DFT results

[r2SCAN meta-GGA] Os₃As₂P₄ (space group #58): rigidity modulus = 157 GPa, Young's modulus of elasticity = 376 GPa
[G0W0 with the Bethe-Salpeter equation (from r2SCAN)] BaCO3 (space group P41212): calculated optical gap E_opt from G_0W_0 plus the Bethe-Salpeter equation = 5.84 eV, energy of the lowest-lying direct excitonic state at the G₀W₀+BSE level = 5.86 eV, calculated exciton binding energy included in the optical gap = 2.19 eV
[r2SCAN+U] CsCoF₄ (space group #129): V/N = 16.2 Å³/atom [experimental value: CsCoF4 (I-4c2): volume 16.57 Å³/atom (diffraction)]
[r2SCAN meta-GGA] rutile-type VF₂: crystallographic density D_x = 3.98 g/cc, formation energy ΔE_cp relative to the most competing phases = -114 meV/atom, atomization energy per atom = 5.19 eV atom⁻¹ [experimental value: density 3960 kg/m³ (tetragonal)]